{"compound": "TaSe3 (tantalum triselenide)", "space_group": "P2_1/m, No. 11", "method": "optB86b-vdW", "net spin moment [Bohr magnetons per atom]": 0.00}
{"compound": "LaYO3 (lanthanum yttrium oxide)", "space_group": "R3c, No. 161", "method": "HSEsol", "ΔH_f [eV/atom]": -3.67}
{"compound": "AcS", "space_group": "Fm-3m, No. 225", "method": "r²SCAN+rVV10", "net spin moment [Bohr magnetons per atom]": 0.00}
{"compound": "Mg3Ni20Si6", "space_group": "Fm-3m, No. 225", "method": "r2SCAN meta-GGA", "net spin moment [Bohr magnetons per atom]": 0.00}
{"compound": "double perovskite Sr2NdSbO6", "system": "(001) surface", "method": "r2SCAN meta-GGA", "remark": "4f levels left out", "E_vac − E_CBM (semilocal DFT) [eV]": 0.58, "VBM depth below vacuum (semi-local functional) [eV]": 5.10}
{"compound": "KLiSr2(O2)F4", "space_group": "Cmc21", "method": "r²SCAN+rVV10", "ΔH_f [eV/atom]": -3.02}
{"compound": "HfZr2O6", "space_group": "P4_2/nmc, No. 137", "system": "(001) surface", "method": "r2SCAN meta-GGA", "surface formation energy [J/m²]": 1.35}
{"compound": "Be3Al2F12", "space_group": "R-3c, No. 167", "method": "r2SCAN meta-GGA", "net spin moment [Bohr magnetons per atom]": 0.00}
{"compound": "CoFe4Te4", "space_group": "I4", "method": "r2SCAN meta-GGA", "ΔH_f [eV/atom]": -0.08}
{"compound": "RuOsTe4", "space_group": "P2_12_12_1, No. 19", "system": "(001) surface", "method": "r²SCAN+rVV10", "ionization potential [eV]": 4.74}
{"compound": "V16Mo16O87Se", "space_group": "Cm", "method": "r²SCAN+rVV10", "mean atomic volume [Å^3/atom]": 13.6}
{"compound": "Zr3Ti2N6", "space_group": "R-3m, No. 166", "method": "a learned potential, on a structure that the potential relaxed and DFT didn't", "V_MLIP (MLIP-relaxed geometry, not DFT-relaxed) [Å^3/atom]": 11.84, "MLIP formation energy (MLIP-relaxed structure, no DFT relaxation) [eV/atom]": -1.629, "MLIP energy above competing phases (MLIP-relaxed structure, no DFT relaxation) [meV per atom]": 102}
{"compound": "Ca4Ni11FeO16", "space_group": "P1", "method": "r²SCAN+U", "site magnetic moment (max.) [Bohr magnetons]": 3.42, "saturation magnetic polarisation J_s [T]": 0.00, "energy change from FM to the most stable non-FM ordering [meV per magnetic atom]": -54}
{"compound": "Al2Se3", "space_group": "Cc", "method": "r2SCAN meta-GGA", "mean atomic volume [Å^3/atom]": 25.2, "experiment": "volume = 24.63 Å³/atom (diffraction)"}
{"compound": "LiYMgN2", "space_group": "P3m1", "method": "r2SCAN meta-GGA", "net spin moment [Bohr magnetons per atom]": 0.00}
{"compound": "Cu2Ti5O11", "space_group": "P-1, No. 2", "system": "(100) surface, on: cation", "method": "r²SCAN+U", "energy change upon CO adsorption on a metal or metalloid ion [eV]": -1.43, "energy change upon H2O adsorption on a metal or metalloid ion [eV]": -0.93, "E_ads(CO) − E_ads(H2O) on a metal or metalloid ion [eV]": -0.50}
{"compound": "Sr10As2Se7", "space_group": "Pnnm, No. 58", "method": "r2SCAN meta-GGA", "ΔH_f [eV/atom]": -2.08}
{"compound": "BiW2Se4Br3", "space_group": "P312, No. 149", "system": "substitutional arsenic impurity at the selenium site", "method": "the study of a defect (r²SCAN+rVV10, along one configuration coordinate)", "acceptor emission bandwidth at RT [eV]": 0.16}
{"compound": "CdIn4P4S", "space_group": "R3m, No. 160", "method": "HSE06 hybrid DFT", "calculated band gap E_g [eV]": 1.30}
{"compound": "Li2MgCl4", "space_group": "Cmmm, No. 65", "system": "(201) surface", "method": "r²SCAN+rVV10", "ionization potential [eV]": 7.68}
{"compound": "CaAlTaO5", "space_group": "P2_1/c, No. 14", "system": "(110) surface, against: SiC", "method": "band alignment (HSE06, as a correction to r²SCAN)", "minimum band offset relative to cubic SiC at the most stable surface (HSE06) [eV]": 1.16}
{"compound": "YCo4B4", "space_group": "P4_2/nmc, No. 137", "system": "(211) surface", "method": "r2SCAN meta-GGA", "surface formation energy [J/m²]": 2.38}
{"compound": "Cs4PtTe", "space_group": "Pmn2_1, No. 31", "method": "r²SCAN+rVV10", "density [g/cm3]": 5.33, "cohesive energy per atom [eV/atom]": 2.62}
{"compound": "K2W7N12", "space_group": "P-31m, No. 162", "method": "r2SCAN meta-GGA", "K_0 [GPa]": 176}